First-principles data

Formula	Symmetry	Case	experimental value	Theory	Remark	Result
ordered In0.75Ga0.25Te	I422, no. 97	-	-	optB88-vdW	doubtful: the gap is so narrow that the bands may be inverted	m_h* (harmonic average over directions) 0.371 m_e
Nb2TaZrN4	P3m1, no. 156	+2.4% biaxial strain in the (0001) plane	-	SevenNet-l3i5 (machine-learned potential)	-	ΔE vs. the undeformed cell 20.05 meV per atom; average of the two in-plane principal stresses (tension taken as positive) 11.45 GPa
Ti2LaKO6	Amm2, no. 38	-	-	DFT (PBEsol)	-	electron effective mass m* 0.97 m_e
Cu2CsBr3	Cmcm, no. 63	-1.2% biaxial strain in the (001) plane	unstrained Cu2CsBr3 (Cmcm): optical gap = 3.89 eV (powder, photoluminescence excitation peak at room temperature)	PBE0+D4	-	calculated band-gap energy 4.07 eV
HgMnBa2S4	P4/mmm, no. 123	-	-	DFT (PBE)	-	bulk modulus 23 GPa
ordered Hf0.5Zr0.5Si2	Amm2, no. 38	-	-	MACE-MPA-0 (machine-learned potential)	-	heat of formation -0.62 eV atom⁻¹
TaPbO3	Pm-3m, no. 221	-	-	MACE-MPA-0 (machine-learned potential)	-	min. optical phonon freq. at Γ (imag. as negative) 66.41 cm⁻¹
ordered Ge0.5Si0.5O2	Imm2, no. 44	at 2.5 GPa	-	GLLB-SC	-	calculated band-gap energy 7.69 eV
ZnCd3Te2Se2	Amm2, no. 38	-1.2% uniaxial strain along [001]	-	DFT (PBEsol)	-	m_h* (harmonic average over directions) 0.134 m_e; ΔE vs. the undeformed cell 0.415 meV per atom; applied uniaxial stress (σ > 0 for tension) -0.323 GPa
CuO	P4_2/mmc, no. 131	+1.5% shear strain between [110] and [001]	-	PW91	-	D(E) averaged from about 0.2 eV below to about 0.2 eV above E_F 0.563 states/eV per atom; average Fermi velocity 2.916 10⁵ m/s
NiFeMn	I4mm, no. 107	+1.5% biaxial strain in the (001) plane	-	DFT (PBEsol)	doubtful	D(E) averaged from about 0.2 eV below to about 0.2 eV above E_F 1.417 states/eV per atom; spin polarization near the Fermi level 8.82 %; maximum local spin moment 0.294 μ_B; ΔE vs. the undeformed cell 30.87 meV per atom
AlGa2N3	P6_3mc, no. 186	+3.38% shear strain between [0001] and [11-20]	-	DFT (PBEsol)	-	static ε_r 9.8
BiSn	I-4m2, no. 119	+1.2% biaxial strain in the (100) plane	-	DFT (PBEsol)	-	c-axis lattice parameter 3.275 Å; theoretical density 9.066 g/cm^3; avg. NN distance r_NN 3.134 Å; minimum distance from Bi to its nearest neighbors 3.134 Å; d_max from Bi to its first coordination shell 3.275 Å; perpendicular strain ε_⊥ along the (100) normal -2.228 %
NaHTa2O6	R3, no. 146	-	-	vdW-DF	doubtful	m_h* (harmonic average over directions) 2.961 m_e
PtHfS4	P2/m, no. 10	-	-	SevenNet-0+D3(BJ) (machine-learned potential)	-	cell volume per atom 18.8 A^3/atom
rock-salt NaCl	Fm-3m, no. 225	+1.5% uniaxial strain along [111]	-	DFT (PBEsol)	-	ΔE vs. the undeformed cell 0.321 meV per atom; applied uniaxial stress (σ > 0 for tension) 0.483 GPa
Ru2Zn3	P4_132, no. 213	-	-	SevenNet-l3i5 (machine-learned potential)	without LO-TO splitting	highest-frequency Γ mode without LO–TO splitting 189 cm⁻¹
VTaN2	Imm2, no. 44	-	-	r2SCAN meta-GGA	doubtful: it includes the strain energy of another functional's geometry	heat of formation -1.34 eV atom⁻¹
Li3VP2O8	C2/m	-	-	PBE+U	-	total magnetic moment per atom 0.14 μB per atom
tetragonal TiCaO3 perovskite	-	-1% uniaxial strain along [110]	unstrained TiCaO3 (I4/mcm): volume = 11.76 Å³/atom (298 K, diffraction)	PET-OMAD-S (machine-learned potential)	-	cell volume per atom 11.0 A^3/atom
Cd4SSeTe2	Pm, no. 6	at 2 GPa	-	DFT (PBE)	-	electron effective mass m* 0.06 m_e
Ba3SeTe2	P3m1	P3m1 order with 31% unlike pairs	-	DFT (PBEsol)	-	cell volume per atom 39.6 A^3/atom
Mg4Se3Te	Cm	+3% biaxial strain in the (001) plane, other dimensions held	-	PET-MAD-S 1.6 (machine-learned potential)	-	ΔE vs. the undeformed cell 14.64 meV per atom; average of the two in-plane principal stresses (tension taken as positive) 2.633 GPa
TiMg2GeO6	R3, no. 146	-	-	DFT (PBE)	-	cell volume per atom 10.3 A^3/atom
Na2MoO4	Fd-3m	-1% biaxial strain in the (001) plane	unstrained Na2MoO4 (Fd-3m): volume = 13.50 Å³/atom (298 K, diffraction)	r2SCAN meta-GGA	-	cell volume per atom 13.1 A^3/atom
VTiO3	R-3, no. 148	+2% biaxial strain in the (11-20) plane, other dimensions held	-	DFT (PBE)	-	avg. NN distance r_NN 1.971 Å; minimum distance from V to its nearest neighbors 2.077 Å; d_max from V to its first coordination shell 2.119 Å
O3-ScNaO2	R-3m, no. 166	+2.4% uniaxial strain along [0001]	-	PET-MAD-S 1.6+D3(BJ) (machine-learned potential)	without LO-TO splitting	highest-frequency Γ mode without LO–TO splitting 532 cm⁻¹
BiYCaBaO6	F-43m, no. 216	on the lattice of BaCaYNbO6	-	PBE0@PBE	-	calculated band-gap energy 5.01 eV
Fe3Co3Pb2C2	Pmmm	-	-	DFT (PBEsol)	-	D(E) averaged from about 0.2 eV below to about 0.2 eV above E_F 1.057 states/eV per atom; spin polarization near the Fermi level -14.99 %; maximum local spin moment 1.530 μ_B
Os3MnLa5O16	P-1, no. 2	-	-	PBE+U	-	cell volume per atom 13.3 A^3/atom
alpha-GaN	-	+3% biaxial strain in the (11-20) plane	-	Tersoff (force field)	-	min. optical phonon freq. at Γ (imag. as negative) 154.5 cm⁻¹
Cd2AsBr	R-3m, no. 166	-	-	DFT (PBE)	-	cell volume per atom 26.0 A^3/atom